## PbLi2GeTe4 (space group I-42m)
r2SCAN+rVV10 results
theoretical min. direct gap: 0.64 eV

## (H3O)3(N2O5)(NO3)3 (space group P1)
hybrid DFT (HSE06) results
theoretical min. direct gap: 5.11 eV

## PbSc2Se4 (space group Pnma)
r2SCAN+rVV10 results
theoretical min. direct gap: 1.66 eV

## AsPS3 (space group P21/c)
HSE06+D3 results
theoretical min. direct gap: 2.90 eV
theoretical SOC-corrected band gap: 2.82 eV
density: 3.13 g/cc
decomposition energy ΔE_d (compound minus competing phases): 35 meV atom⁻¹

## VNbO2F6 (space group Amm2)
hybrid DFT (HSE06) results
theoretical min. direct gap: 3.88 eV
theoretical SOC-corrected band gap: 3.88 eV

## RuTiBiO6 (space group P312)
hybrid DFT (HSE06) results
theoretical min. direct gap: 1.35 eV

## Ba2PbHfO6 (space group Fm-3m)
hybrid DFT (HSE06) results
theoretical min. direct gap: 3.90 eV
theoretical SOC-corrected band gap: 3.82 eV

## alpha-cristobalite GeO2 (space group P41212)
hybrid DFT (HSE06) results
theoretical min. direct gap: 5.50 eV
theoretical SOC-corrected band gap: 5.50 eV
density: 3.71 g/cc
decomposition energy ΔE_d (compound minus competing phases): 15 meV atom⁻¹
lab value: GeO2 (phase not stated): density = 4.228 g/cm³ (given as specific gravity); GeO2 (rutile, P42/mnm): optical gap = 5.35 eV (direct-allowed transition), band gap = 4.68 eV (10 K, optical absorption)

## HfY2YbSe6 (space group R3)
hybrid DFT (HSE06) results
theoretical min. direct gap: 1.72 eV
theoretical SOC-corrected band gap: 1.13 eV

## AcP (space group P63/mmc)
hybrid DFT (HSE06) results
theoretical min. direct gap: 0.77 eV
density: 6.77 g/cc

## MgY2Te4 (space group R-3m)
hybrid DFT (HSE06) results
theoretical min. direct gap: 2.56 eV
theoretical SOC-corrected band gap: 1.57 eV

## BiSbO3 (space group P21212)
hybrid DFT (HSE06) results
theoretical min. direct gap: 3.05 eV